| crystal | space group | system | lab value | functional | remark | result |
|---|---|---|---|---|---|---|
| Au4HfZn | No. 216 | on the lattice of HfCu4Zn | - | PBEsol | - | average nearest-neighbor distance 2.548 Å; average nearest-neighbor distance at the 6-coordinate Au site 2.411 Å |
| Ag2Gd2In | No. 127 | on the lattice of Gd2Ni2In | - | HSE06 | - | near-Fermi-level density of states (DOS, window half-width ≈ 0.2 eV) 0.439 states/eV per atom; near-E_F spin polarization -8.87 %; largest single-site spin moment (m_max) 7.196 μ_B |
| Au2CeSn2 | No. 139 | - | - | PBEsol | - | cell volume per atom 23.5 Å³ per atom |
| AlAsGa2Se3 | No. 8 | - | - | PBEsol | - | theoretical E_gap 0.40 eV |
| Al7Cu6Pt | No. 10 | - | - | PBEsol | - | bulk modulus B 130 GPa |
| NbSe10Ta4 | No. 8 | - | - | vdW-DF-cx | doubtful: it includes the strain energy of another functional's geometry | enthalpy of formation -0.84 eV atom⁻¹ |
| Au2HfK2Te4 | No. 21 | - | - | r²SCAN | - | strong optical absorption onset E_onset at 10 μm⁻¹ 1.796 eV; R at 589 nm 36.53 %; refractive index at 589 nm 3.706; absorption index k at 589 nm 1.099; refractive index at 193 nm 1.883; absorption index k at 193 nm 1.884 |
| CuPd5Sn4 | No. 123 | - | - | PET-OMat-S (machine-learned potential) | - | cell volume per atom 17.9 Å³ per atom |
| Co5Ga4Al | P4/mmm | -1.5% uniaxial strain along [110] | - | r²SCAN | - | lattice parameter a 2.819 Å; cell length c 14.32 Å; mass density 8.763 g/cm^3; average nearest-neighbor distance 2.441 Å; shortest bond length from Co to its first coordination sphere 2.437 Å; longest Co bond length in the first coordination shell 2.472 Å |
| AuCaFeSi2 | No. 119 | - | - | PBEsol | not the ground state | cell volume per atom 16.7 Å³ per atom |
| Ag10HfTi | No. 139 | -1% uniaxial strain along [001] | - | MACE-MPA-0 (machine-learned potential) | - | cell volume per atom 18.2 Å³ per atom |
| lutetium iodide | No. 176 | +3.6% shear strain between [0001] and [11-20] | - | r2SCAN+D3(BJ) | doubtful: the differences between the cells may be largely numerical noise or rounding | m_e* 0.78 m₀ |
| GeHg4STe4 | No. 107 | on the lattice of Pb4GeSTe4 | - | PBEsol | - | near-Fermi-level density of states (DOS, window half-width ≈ 0.2 eV) 0.530 states/eV per atom |
| rhombohedral perovskite potassium niobate | - | -1.5% biaxial strain in the (11-20) plane | - | LDA | - | m_e* 0.41 m₀ |
| titanium disulfide | No. 194 | - | TiS2 (C2/m): volume = 39.12 Å³/atom (diffraction) | GFN1-xTB (tight binding) | doubtful: it relaxed to a cell whose proportions differ from the given one's by over 8% | cell volume per atom 17.1 Å³ per atom |
| carbon diselenide | No. 136 | at 4.5 GPa | - | HSEsol | - | theoretical E_gap 1.66 eV |
| CdAlPTe | R3m | - | - | PBEsol | - | enthalpy of formation -0.31 eV atom⁻¹ |
| Ca2O6RuSb | No. 12 | on the lattice of Ca2RuBiO6 | - | PBEsol+DMFT | - | largest long-lived d-shell local moment in the paramagnetic state 0.961 μ_B; maximum instantaneous local moment of a d shell 1.395 μ_B |
| Al15Ge5La3O37 | No. 9 | - | - | r2SCAN+D3(BJ) | doubtful: the cell isn't fully relaxed | hole effective mass m_h* harmonically averaged over directions 3.601 m₀ |
| AuMgRuTa | No. 216 | - | - | rSCAN | - | theoretical E_gap 0.00 eV |
| CrMnV6 | No. 65 | - | - | PET-OMat-S (machine-learned potential) | without LO-TO splitting | top zone-centre optical mode 304 1/cm |
| Al4CoCu2 | No. 12 | +3% biaxial strain in the (001) plane, other dimensions held | - | LDA | - | theoretical E_gap 0.00 eV |
| H7N3O2Si2 | No. 2 | - | - | r2SCAN+D3(BJ) | - | cell volume per atom 10.6 Å³ per atom |
| Ca2Si3O8 | C2/m | +1% biaxial strain in the (001) plane, other dimensions held | - | AM05 | - | theoretical smallest direct gap 4.642 eV |
| Ni7Pt | No. 187 | +2.4% biaxial strain in the (0001) plane | - | r2SCAN+rVV10 | - | net magnetization 0.73 μB per atom |
| Sc5In3 | P63/mcm | - | - | PBEsol | - | mass density 5.121 g/cm^3; average nearest-neighbor distance 2.952 Å; lattice parameter a 8.441 Å; cell length c 5.984 Å; smallest separation between any indium atom and another atom 2.943 Å |
| S4Se6V5 | No. 156 | - | - | PBEsol+DMFT | - | largest long-lived d-shell local moment in the paramagnetic state 0.498 μ_B; maximum instantaneous local moment of a d shell 1.890 μ_B; quasiparticle mass enhancement 1/Z 1.469 |
| FeZn2 | I4/mmm | spins up-up-down | - | LDA | - | near-Fermi-level density of states (DOS, window half-width ≈ 0.4 eV) 0.739 states/eV per atom; near-E_F spin polarization -11.56 %; largest single-site spin moment (m_max) 2.237 μ_B; ΔE vs. the FM-start solution 177.8 meV per Fe atom |
| In12Mn | No. 204 | - | - | r²SCAN | - | R at 589 nm 85.47 %; refractive index at 589 nm 1.514; absorption index k at 589 nm 5.946; refractive index at 193 nm 0.215; absorption index k at 193 nm 1.869 |
| C6H14P4O4Te2 | No. 2 | +2.4% biaxial strain in the (001) plane | - | DD-r2SCANH | - | theoretical E_gap 1.69 eV |
| Co4Pd3Pt | No. 139 | - | - | r²SCAN | - | near-Fermi-level density of states (DOS, window half-width ≈ 0.2 eV) 0.852 states/eV per atom; near-E_F spin polarization -64.42 %; largest single-site spin moment (m_max) 2.128 μ_B |
| CsPZn | No. 187 | -1.6% uniaxial strain along [1-100] | - | vdW-DF2 | - | hole effective mass m_h* harmonically averaged over directions 0.215 m₀; E_strain 1.725 meV per atom; applied uniaxial stress (σ > 0 for tension) -1.148 GPa |